formula & space group & lab value & functional & atomic volume [Å3/atom] \\
\hline
titanium(II) chloride (TiCl₂) & Cm & - & r2SCAN+D3(BJ) & 18.9 \\
cadmium carbodiimide (CdCN₂) & I-42d & CdCN2 (R-3m): volume = 13.10 Å³/atom (diffraction) & WC & 16.8 \\
TaNb₂Ge₂ & P4/mbm & - & PBEsol & 16.3 \\
NbNi₈ & I4/mmm & - & MACE-MPA-0 (machine-learned potential) & 11.6 \\
ordered Na₀.₅Li₀.₅O & Cm & - & PBEsol+D3 & 10.1 \\
ordered CoSi₀.₅Ge₀.₅ & Cm & - & LDA & 11.9 \\
NbPt3S8 & P-3m1 & - & HSE06+D3(BJ) & 18.2 \\
K2B4BiPO12 & P-1 & - & HSE06 & 12.0 \\
Ti6VMoC6N2 & Pm & - & PET-OMAD-S (machine-learned potential) & 9.6 \\
orthorhombic AISe & - & AgInSe2 (I-42d): volume = 27.00 Å³/atom (diffraction) & PBEsol & 27.3 \\
Ca₂ZnGa₆ & C2/m & - & PBEsol & 19.3 \\
Co₃Pt₃Ni₂ & Immm & - & PET-OMat-S (machine-learned potential) & 12.8 \\
AuAlSe₂ & I-42d & - & PBEsol & 23.8 \\
CsLiHgSe₂ & I-4m2 & - & HSE06 & 29.1 \\
Ge₂BiSbSe₅ & Cm & - & r²SCAN & 27.5 \\
Y₂HfP₃ & I4/mmm & - & r²SCAN & 20.9 \\